Computed values

| compound | space group | case | experiment | functional | computed band gap [eV] |
|---|---|---|---|---|---|
| Cu18O36SbSc17 | No. 164 | - | - | r2SCANh | 3.09 |
| In2O7V2 | No. 12 | - | - | HSE | 1.29 |
| OSrY2 | No. 166 | - | - | HSE | 0.00 |
| C3Ta2V | No. 12 | - | - | r²SCAN | 0.00 |
| AlGa2InO6 | No. 15 | start: r²SCAN | - | GW (G0W0@r2SCAN) | 4.65 |
| CaFeLaO6W | No. 1 | - | - | r2SCAN+U+rVV10 | 1.39 |
| K6PtSb2 | No. 166 | - | - | HSE | 0.67 |
| VMo3Sb4O4F36 | P1 | - | - | HSE | 3.09 |
| GeSe3Si | No. 12 | - | - | vdW-DF3-opt2 | 0.57 |
| Cu3Pt4 | No. 166 | - | - | r2SCAN+rVV10 | 0.00 |
| GaO6SbSr2 | No. 87 | - | band gap = 3.52 eV (powder, 295 K, diffuse reflectance) | G0W0 with spin-orbit coupling | 3.85 |
| CdMg2Se5Zn2 | No. 119 | - | - | an optimally tuned hybrid with spin-orbit coupling | 3.02 |